Calculated properties

DFT (PBEsol) run on Sn2PbSi (R3m), on the lattice of Sn2GeSi finished: density of states N(E) averaged over approximately EF ± 0.2 eV = 0.091 states/eV per atom
r²SCAN+rVV10 run on orthorhombic Al₂SiO₅ (Pnnm, No. 58), uniaxial strain ε = +4.5% along [001] (remark: doubtful) finished: harmonic average of the effective mass of holes over crystal directions = 3.106 m₀
SevenNet-0 (machine-learned potential) run on rhombohedral RuNi₃Si₄ (R3, No. 146) finished: cell volume per atom = 12 A^3/atom
DFT (PBEsol) run on trigonal indium orthophosphate (P3₁21, No. 152) finished: computed bandgap = 3.1 eV [lab value: InPO4 (orthorhombic, Cmcm): band gap 4.5 eV]
DFT (r2SCAN) run on orthorhombic TiSi₂O₆ (C222, No. 21), using the Si₂GeO₆ cell parameters finished: mean nearest-neighbour distance = 1.613 angstrom, average of the 4 shortest interatomic distances from the Ti site = 1.778 angstrom
PBE+D3(BJ) run on rhombohedral PbSnP₂ (R3m, No. 160) finished: formation enthalpy = 0.1 eV/atom
DFT (PBEsol) run on trigonal CdSnSe₂ (P3m1, No. 156), using the CdZnSe₂ cell parameters (remark: without LO-TO splitting) finished: highest optical phonon frequency at Γ = 258 cm-1
DFT (PBEsol) run on α-quartz germanium(IV) oxide finished: cell volume per atom = 14 A^3/atom [lab value: volume 13.53 Å³/atom (diffraction)]
DFT (PBEsol) run on wurtzite indium mononitride (P6₃mc, No. 186) (remark: doubtful) finished: stiffness matrix element C44 = 46.80 GPa, ν_VRH = 0.327, Vickers hardness (empirical model) = 7.971 GPa, speed of sound (longitudinal, polycrystalline) = 5.457 km/s, speed of sound (shear waves, polycrystal) = 2.766 km/s, elastic-constant Debye temperature TD = 370.2 K [lab value: Vickers hardness 11.2 GPa, Debye temperature 660 K (298 K); InN (P63mc): C44 55 GPa (film, grazing-incidence inelastic x-ray scattering)]
DFT (PBEsol) run on tetragonal Cs₂SrSnCl₆ (P4/mmm, No. 123) (remark: without LO-TO splitting) finished: highest optical phonon frequency at Γ = 254 cm-1
PET-OMat-S (machine-learned potential) run on hexagonal trilithium bismuthide (P6₃/mmc, No. 194), uniaxial strain ε = -1.6% along [0001] finished: cell volume per atom = 21 A^3/atom
MACE-MPA-0 (machine-learned potential) run on orthorhombic RuIrO₄ (Cmmm, No. 65), (100) biaxial strain, ε = -2.25% finished: cell volume per atom = 11 A^3/atom